Computed values

AlGa2InO6 [R3], substitutional zinc impurity at the aluminum site (Zn_Al), 1 in 4; DFT (PBE); computed largest energy gap near the Fermi level 2.184 eV; computed occupied-unoccupied gap 0.000 eV
half-Heusler LiPZn, substitutional lead impurity at the lithium site (Pb_Li), 1 in 16; DFT (PBE); computed largest energy gap near the Fermi level 1.170 eV; computed occupied-unoccupied gap 0.000 eV [expt.: undoped LiPZn (F-43m): band gap = 2.04 eV (optical measurement at room temperature)]
MgN2Si [R3m], substitutional carbon impurity at the nitrogen site (C_N) (3-fold site), 1 in 14; DFT (PBE) (remark: doubtful: the moment doesn't fit the electron count, so bands are partly filled on this k-mesh); computed largest energy gap near the Fermi level 1.900 eV; computed occupied-unoccupied gap 0.000 eV [expt.: undoped MgN2Si (wurtzite-type superstructure, orthorhombic, Pna21): band gap = 5.6 eV (powder, X-ray absorption and emission spectroscopy)]
Pb3ZrTi2O9 [Cm]; RPBE; computed largest energy gap near the Fermi level 2.109 eV; computed occupied-unoccupied gap 2.109 eV
zinc blende BP, neutral vacancy on the boron sublattice (V_B), 54-atom cell; PBE0 (remark: doubtful: the moment doesn't fit the electron count, so bands are partly filled on this k-mesh); computed largest energy gap near the Fermi level 0.720 eV; computed occupied-unoccupied gap 0.000 eV; net μ_spin per cell 1.25 Bohr magnetons; maximum site-projected spin moment 0.088 Bohr magnetons [expt.: undoped BP (adamantine, F-43m): band gap = 2.0 eV (300 K)]
CaF6Sn [R-3], substitutional antimony impurity at the tin site (Sb_Sn), 1 in 4; revPBE; computed largest energy gap near the Fermi level 3.083 eV; computed occupied-unoccupied gap 0.091 eV
antifluorite K2O [Fm-3m]; DFT (PBE); computed largest energy gap near the Fermi level 2.011 eV; computed occupied-unoccupied gap 2.011 eV
O2Ti [P3_121]; DFT (PBEsol); computed largest energy gap near the Fermi level 3.280 eV; computed occupied-unoccupied gap 3.280 eV [expt.: O2Ti (phase not stated): band gap = 3.2 eV]
Se2W, substitutional arsenic impurity at the selenium site (As_Se) in a sheet, 1 in 24; DFT (PBE); computed largest energy gap near the Fermi level 1.621 eV; computed occupied-unoccupied gap 0.000 eV
Cd3SeTe2 [P3m1]; PBE0@PBE; computed largest energy gap near the Fermi level 1.604 eV; computed occupied-unoccupied gap 1.604 eV
Pb4SSe3 [P4/mmm], neutral Se-on-S antisite, 32-atom cell; vdW-DF-C09; computed largest energy gap near the Fermi level 0.320 eV; computed occupied-unoccupied gap 0.320 eV
GeIn2O6Zn [R-3], neutral indium antisite on the zinc site (In_Zn), 40-atom cell; DFT (PBE); computed largest energy gap near the Fermi level 1.031 eV; computed occupied-unoccupied gap 0.000 eV